{"formula": "tetragonal aluminum thiophosphate", "sg": "P4̄2c, tetragonal", "xc": "r2SCAN meta-GGA", "density-of-states mass of the electrons [mₑ]": 1.12, "electron mass in the lightest direction in r2SCAN [mₑ]": 0.78, "electron mass in the heaviest direction [mₑ]": 1.44, "electrons' distance to the next band at their edge [eV]": 0.71, "density-of-states mass of the holes [mₑ]": 1.35, "hole mass in the lightest direction [mₑ]": 1.09}
{"formula": "hexagonal Li₂PdPt", "sg": "P6̄m2, hexagonal", "xc": "optB86b-vdW", "density [g/cm³]": 9.56, "energy above competing phases [meV/atom]": 0, "states at Fermi level [per eV per atom]": 0.31}
{"formula": "orthorhombic vanadium pentoxide", "sg": "P2₁2₁2₁, orthorhombic", "xc": "HSE06 hybrid DFT", "calculated least direct gap [eV]": 3.05, "observed": "V2O5 (Pmmn): smallest direct gap 2.3 eV (powder, diffuse reflectance)"}
{"formula": "monoclinic NaBiO₂", "sg": "C2/c, monoclinic", "xc": "r²SCAN, of the electrons alone, at long wavelengths", "refractive index": 2.181, "birefringence": 0.243}
{"formula": "trigonal CaGaAlSi₂", "sg": "P3m1, trigonal", "xc": "r2SCAN meta-GGA", "calculated band gap [eV]": 0.0}
{"formula": "monoclinic bismuth selenoiodide", "sg": "C2/m, monoclinic", "xc": "r²SCAN+rVV10", "static dielectric constant": 24}
{"formula": "hexagonal SrSn₂", "sg": "P6₃/mmc, hexagonal", "xc": "r2SCAN meta-GGA", "density [g/cm³]": 5.32, "energy above competing phases [meV/atom]": 90, "cohesive energy [eV/atom]": 3.29, "states at Fermi level [per eV per atom]": 0.26}
{"formula": "LiAs4O6Br", "sg": "C2/m", "xc": "r²SCAN+rVV10", "magnetic moment [μB/atom]": 0.0}
{"formula": "orthorhombic TaSF₃", "sg": "Immm, orthorhombic", "xc": "r²SCAN+rVV10", "density [g/cm³]": 5.31, "energy above competing phases [meV/atom]": 211, "cohesive energy [eV/atom]": 5.42}
{"formula": "rock-salt tin arsenide", "sg": "Fm3̄m, cubic", "xc": "r2SCAN meta-GGA", "volume [Å³/atom]": 24}
{"formula": "tetragonal Cd₂SeBr₂", "sg": "I4̄m2, tetragonal", "xc": "HSE06+D3", "magnetic moment [μB/atom]": 0.0}
{"formula": "monoclinic scandium aluminate", "sg": "C2/m, monoclinic", "xc": "r²SCAN, of the electrons alone, at long wavelengths", "refractive index": 1.874, "birefringence": 0.105}